crystal; symmetry; case; theory; remark; ω_max(Γ) [cm⁻¹]; measured
tetragonal In₂Pd; I4/mcm; -; HSE06; without LO-TO splitting; 191; -
tetragonal Rh₄Cr; I4/m; +1% uniaxial strain along [100]; SevenNet-0 (machine-learned potential); without LO-TO splitting; 201; -
trigonal Sn₃Ge₄C; P3m1; at 6 GPa; SevenNet-0 (machine-learned potential); "doubtful: it relaxed to a cell whose proportions differ from the given one's by over 8%; without LO-TO splitting"; 541; -
cubic V₃ZrC₄; Pm-3m; -; GFN1-xTB (tight binding); without LO-TO splitting; 903; -
BaLa2TiO6; R3; -; MACE-MPA-0+D3(BJ) (machine-learned potential); without LO-TO splitting; 574; -
ilmenite-type TiNiO₃; -; -1.5% uniaxial strain along [0001], other dimensions held; HSE06; "not the ground state; without LO-TO splitting"; 732; unstrained TiNiO3 (R-3): highest zone-centre phonon = 705 cm⁻¹ (powder, Raman spectroscopy)
rhombohedral InK₂CsCl₆; R3; -; r²SCAN; without LO-TO splitting; 266; -
cubic Y₄NO₃; Pm-3m; -; HSE06; without LO-TO splitting; 428; -